First-principles data

- sodium iron sulfide NaFeS2 in #14: r²SCAN mean atomic volume 22.1 Å³ per atom; vs measured: NaFeS2 (I222): volume 22.84 Å³/atom (diffraction)
- HgBrCl in P21/c: r2SCAN+rVV10 mean atomic volume 29.4 Å³ per atom
- titanium nickel phosphide Ti2NiP2 in #11: r²SCAN mean atomic volume 13.8 Å³ per atom
- intermetallic Zr3Co5CuSn3 in #156: r²SCAN mean atomic volume 15.6 Å³ per atom
- calcium yttrium hydride CaY3H6 in #166, non-spin-polarized: PBE mean atomic volume 14.5 Å³ per atom
- VSbO4 in Cmcm: r2SCAN+U mean atomic volume 15.2 Å³ per atom
- FeTlBr2F in #139: r²SCAN mean atomic volume 35.4 Å³ per atom
- orthorhombic yttrium orthoferrite: r²SCAN mean atomic volume 11.2 Å³ per atom; vs measured: volume 11.19 Å³/atom (diffraction)
- ferric arsenate in #216: r2SCAN+U mean atomic volume 22.3 Å³ per atom; vs measured: FeAsO4 (P21/c): volume 12.36 Å³/atom (diffraction)
- indium tin telluride InSnTe in #166: r2SCAN+rVV10 mean atomic volume 35.6 Å³ per atom
- intermetallic SrMn2Bi2 in #164: r²SCAN mean atomic volume 30.1 Å³ per atom
- BiFeO3 in Pcca: r2SCAN+U mean atomic volume 14.3 Å³ per atom; vs measured: BiFeO3 (R3c): volume 12.47 Å³/atom (295 K, diffraction)